Calculated properties

GeSb2Te4 (GST124) (R-3m, No. 166); PBE (remark: doubtful: the average over energy may be far from the value at the Fermi level itself, and can even change the other way); density of states N(E) averaged over approximately E_F ± 0.4 eV: 0.481 states/eV per atom
Ru3Ir5 (Amm2), neutral Ru-on-Ir antisite (site 3 of 3), 32-atom cell; r²SCAN; density of states N(E) averaged over approximately E_F ± 0.4 eV: 0.977 states/eV per atom
AlCu intermetallic (P-6m2, No. 187), (11-20)-oriented surface, thickness t = 8.3 Å; PET-MAD-S 1.6 (machine-learned potential); surface energy γ: 1.33 J/m2
Al6P4AsSb (Cm, No. 8), V_{P}^{×} defect (site 4 of 4), 36-atom supercell, elemental reference states; PBE (remark: doubtful: it includes the strain energy of another functional's geometry); ΔE_f: 4.17 eV
WMoSSe3 (P3m1, No. 156), Sb_{W} defect (next to 3 S and 3 Se), substituted fraction x = 1/6; PBE+D3(BJ); theoretical HOMO-LUMO gap: 0.000 eV
indium monotelluride-II; PBE; unit-cell parameter a: 6.264 Å; mass density: 6.551 g/cm³; mean distance to the closest neighbouring atom: 3.132 Å; min. internuclear distance: 3.132 Å [experiment: a = 6.177 Å (298 K); InTe (I4/mcm): density 6.29 g/cm³ (298 K)]
Sn4S4TeSe3, ultrathin sheet; LDA (remark: doubtful); CBM depth below vacuum: 5.19 eV
NiZnSe2 (nickel zinc selenide) (R-3m, No. 166), (11-20)-oriented surface, thickness t = 3.6 Å; PBE; surface energy γ: 0.31 J/m2
(11-20)-oriented B2NP surface (R3m, No. 160), thickness t = 4.4 Å; PBE; mean distance to the closest neighbouring atom: 1.616 Å; slab thickness between the outermost nuclei: 3.623 Å; min. internuclear distance: 1.451 Å
CaF2 (Fm-3m), (111) surface, 9.4 Å film; r2SCAN+D4; surface energy γ: 0.55 J/m2 [experiment: surface energy 0.45 J/m² (single crystal, (111) face, low temperature, cleavage)]
rhombohedral molybdenum disulphide, ultrathin sheet, N = 3 layers; PBEsol; conduction-band effective mass: 0.76 m₀
Bi8TeSe5 (P2/m, No. 10); PBE+D3(BJ); cell volume per atom: 30.5 A^3/atom
Si4C3Sn (Cm); r²SCAN; density of states N(E) averaged over approximately E_F ± 0.4 eV: 0.137 states/eV per atom
Be4La2YScO10 (P1, No. 1); LDA (remark: doubtful); harmonic mean of the directional hole effective masses: 1.354 m₀
ReSb4 (P-1); PBEsol; cell volume per atom: 26.0 A^3/atom
NbWSe2Te2 (P3m1), neutral W-on-Te antisite (next to 3 W), 24-atom cell, from the pure elements; rev-vdW-DF2; ΔE_f: 4.30 eV
Hf2ZrTiO8 (hafnium zirconium titanium oxide) (I-42m, No. 121), O_{i}^{×} defect, supercell size: 24 atoms; r²SCAN; largest displacement of a host atom: 0.760 Å
(11-20)-oriented AlB2-type CaGa2 surface, thickness t = 4.3 Å; r²SCAN (remark: doubtful: it includes the strain energy of another functional's geometry); surface energy γ: 1.03 J/m2
In2GaAlP4 (indium gallium aluminum phosphide) (Cm, No. 8), (010)-oriented surface, thickness t = 10.0 Å; r2SCAN+D4; E_vac − E_VBM: 5.58 eV
dhcp La (P63/mmc), (0001) surface, 9.1 Å film; PBE; surface energy γ: 0.71 J/m2
(11-20)-oriented rhombohedral aluminum carbide surface (R-3m, No. 166), thickness t = 6.7 Å; PBEsol; mean distance to the closest neighbouring atom: 1.952 Å; slab thickness between the outermost nuclei: 5.171 Å; min. internuclear distance: 1.924 Å
MgZnO2 (P4/mmm), (110) surface, 8.5 Å film; PBE+D4; E_vac − E_VBM: 4.47 eV
SiO2 (silica) (Pna21, No. 33), (100)-oriented surface, thickness t = 10.3 Å; HSE06@PBE; theoretical min. direct gap: 4.168 eV [experiment: bulk SiO2 (P42/mnm): optical gap 8.75 eV (single crystal, 290 K, optical absorption threshold)]
ZnCdTe2 (zinc cadmium telluride) (I-42d, No. 122), (110)-oriented surface, thickness t = 6.7 Å; PBEsol; surface energy γ: 0.32 J/m2
Cd3Zn2S5 (cadmium zinc sulfide) (Cm, No. 8), (010)-oriented surface, thickness t = 8.1 Å; PBEsol (remark: doubtful: it includes the strain energy of another functional's geometry); surface energy γ: 0.51 J/m2
InAl2GaAs3Sb (Cm, No. 8); SevenNet-l3i5+D3(BJ) (machine-learned potential); formation energy from the elements: -0.24 eV/atom
NbCu intermetallic (P63/mmc, No. 194), (11-20)-oriented surface, thickness t = 8.0 Å; PBEsol; surface energy γ: 1.09 J/m2
CsMgCl3 (cesium magnesium chloride) (R-3m, No. 166); PBEsol+D3(BJ); cell volume per atom: 25.6 A^3/atom
In (indium) (Im-3m, No. 229), (001)-oriented surface, thickness t = 17.2 Å; PBE; electron work function: 3.65 eV [experiment: In (tetragonal, In type, I4/mmm): work function 4.08 eV]
rutile-type zirconium dioxide, O_{i}^{×} defect, 24-atom supercell, Zr-rich conditions; PBE; ΔE_f: 6.45 eV
Cd2SSe (P3m1), Bi substituting for Se, 1 in 9; PBE (remark: doubtful); total spin moment per cell: 1 μ_B
WVO4 (tungsten vanadium oxide) (Cmmm, No. 65), (010)-oriented surface, thickness t = 13.7 Å; WC; magnetic moment: 0.36 μB per atom